Crystal & Space group & System & Theory & Remark & Mean atomic volume [A^3/atom] & experiment \\
\hline
Cu2InFeSe4 & I-42m & - & PBEsol & - & 22.1 & - \\
VRuAs & F-43m & - & MS2 & - & 15.8 & - \\
Cs3LiMoWO8 & P3m1 & - & AM05 & - & 20.0 & - \\
BaSrN6Cl2 & Pm & - & SevenNet-0 (machine-learned potential) & - & 19.2 & - \\
cubic BaF$_2$ & Fm$\bar{3}$m, No. 225 & - & r²SCAN & - & 19.7 & volume = 19.86 Å³/atom (diffraction) \\
CsRbLa$_2$O$_4$ & P$\bar{6}$m2, No. 187 & biaxially strained by +3% in the (0001) plane & TM & - & 21.1 & - \\
TeP$_2$O$_6$F$_2$ & P$\bar{3}$, No. 147 & - & rVV10 & - & 14.6 & - \\
ordered PbS$_{0.25}$Te$_{0.75}$ & R$\bar{3}$m, No. 166 & - & SCAN & - & 32.1 & - \\
Mg$_2$Cd$_2$Zn$_2$SeS$_5$ & P1, No. 1 & - & HSE06 & - & 23.2 & - \\
Bi$_4$Se$_3$O$_4$ & Amm2, No. 38 & - & HSE03 & - & 19.7 & - \\
ordered In$_{0.5}$Al$_{0.5}$Sb & C222, No. 21 & - & r²SCAN & - & 25.6 & - \\
Na$_2$TlTaSe$_4$ & I$\bar{4}$2m, No. 121 & - & PBEsol & - & 26.6 & - \\
Cr$_3$WSb$_8$ & P422, No. 89 & - & HSE06 & - & 21.9 & - \\
GeO2 & Fm-3m & - & LDA & - & 8.8 & GeO2 (P42/mnm): volume = 9.21 Å³/atom (diffraction) \\
Ti$_2$AlN & P6$_3$/mmc, No. 194 & - & r²SCAN & - & 13.1 & - \\
ZnLuGaSe$_2$STe & P1, No. 1 & - & optB88-vdW & - & 27.3 & - \\
rock-salt MgSe & Fm-3m & at 1.5 GPa & r²SCAN & - & 20.0 & - \\
litharge (PbO) & - & - & optB88-vdW & - & 20.7 & volume = 19.68 Å³/atom (77 K, diffraction) \\
PdPt$_5$Fe$_2$ & I4/mmm, No. 139 & - & BEEF-vdW & not the ground state & 15.2 & - \\
Mo$_2$RhNi & Pmmm, No. 47 & - & PBEsol & - & 13.5 & - \\
CdAlSbSe & R3m, No. 160 & biaxially strained by -1.2% in the (0001) plane & PET-OMat-S (machine-learned potential) & - & 29.4 & - \\
Cs$_3$NaSe & Pm$\bar{3}$m, No. 221 & - & r²SCAN & - & 71.0 & - \\
In$_3$Al$_3$P$_5$Bi & Cm, No. 8 & - & r²SCAN & - & 24.7 & - \\
CsRb$_2$MgBr$_5$ & Immm, No. 71 & biaxially strained by -0.75% in the (100) plane & PBEsol & - & 35.6 & - \\
pyrochlore Lu2Ti2O7 & Fd-3m & - & r²SCAN & - & 11.4 & - \\
CuAgB$_2$S$_4$ & I$\bar{4}$, No. 82 & - & r²SCAN & - & 15.1 & - \\
Nb2SnS2Se4 & P3m1 & - & r2SCAN+D3(BJ)-ATM & - & 22.6 & - \\
Sr$_2$CoAuP & P4/mmm, No. 123 & - & PET-OMat-S (machine-learned potential) & - & 27.9 & - \\
SnHfTa$_2$S$_8$ & P2/m, No. 10 & - & r2SCAN+D3(BJ) & - & 21.3 & - \\
8H-SiC & - & at 6 GPa & GFN1-xTB (tight binding) & - & 11.0 & SiC (8-layer polytype, P63mc) at ambient pressure: volume = 10.34 Å³/atom (diffraction) \\
KZrO$_3$ & C2/m, No. 12 & - & LDA & - & 13.9 & - \\
Ra$_2$ZnTeO$_6$ & Fm$\bar{3}$m, No. 225 & - & LDA & - & 13.5 & - \\